{"formula": "C₄Fe₄LaSr₃", "sg": "I4mm, No. 107", "case": "fixed Ca₃LaFe₄C₄ cell", "xc": "HISS", "calculated band gap [eV]": 0.00}
{"formula": "Mo₂P₄TaTi", "sg": "Amm2, No. 38", "xc": "AM05", "energy of formation [eV/atom]": -0.93}
{"formula": "MnTe₄Ti", "sg": "P-3m1, No. 164", "case": "under 1 GPa", "xc": "HSE06 hybrid DFT", "net moment [μB/atom]": 0.52}
{"formula": "spinel MgSc₂Se₄", "sg": "Fd-3m, No. 227", "xc": "GW (G0W0@r²SCAN)", "calculated smallest direct gap [eV]": 2.588, "lab value": "band gap = 2.3 eV (powder, optical absorption)"}
{"formula": "ordered Sr₀.₈Ba₀.₂Te", "sg": "I4/mmm, No. 139", "xc": "PET-OMat-S (machine-learned potential)", "shear modulus (Hill average) [GPa]": 19.11, "Young's modulus (Hill average) [GPa]": 47.59, "elastic constant C11 [GPa]": 55.15, "elastic constant C12 [GPa]": 27.65, "elastic constant C13 [GPa]": 10.52, "elastic constant C33 [GPa]": 72.33}
{"formula": "Al₄GaInPd₄", "sg": "C2/m, No. 12", "case": "-3% strain applied along the [001] axis", "xc": "SOGGA", "density of states within about 0.2 eV of the Fermi level [states/eV per atom]": 0.250, "energy relative to the unstrained cell [meV/atom]": 7.624, "uniaxial stress, positive in tension [GPa]": -5.011}
{"formula": "NbNi₂V", "sg": "Imma, No. 74", "xc": "DFT (PBEsol)", "density of states within about 0.4 eV of the Fermi level [states/eV per atom]": 0.866, "shear modulus (Hill average) [GPa]": 53.58, "Young's modulus (Hill average) [GPa]": 148.3, "highest zone-centre vibration of the computed cell [cm⁻¹]": 279.1, "energy of mixing from NbNi and VNi in the P4/nmm structure [meV/atom]": 35.37, "Poisson's ratio (Hill average)": 0.384}
{"formula": "HfW3", "sg": "P4/mmm", "xc": "OFR2", "energy of formation [eV/atom]": 0.07}
{"formula": "BiF₆HgLi", "sg": "P3, No. 143", "xc": "HSE06 hybrid DFT", "calculated smallest direct gap [eV]": 5.496}
{"formula": "HfO₅TeTiZr", "sg": "P1, No. 1", "xc": "r²SCAN+D3(BJ)", "energy of formation [eV/atom]": -2.96}
{"formula": "Ga₂NiZr₆", "sg": "P-62m, No. 189", "xc": "HSE06 hybrid DFT", "volume [Å³/atom]": 19.9}
{"formula": "RuCoAl", "sg": "Cmcm", "case": "+1.6% biaxial strain in the (001) plane", "xc": "PET-OMat-S (machine-learned potential)", "volume [Å³/atom]": 13.3}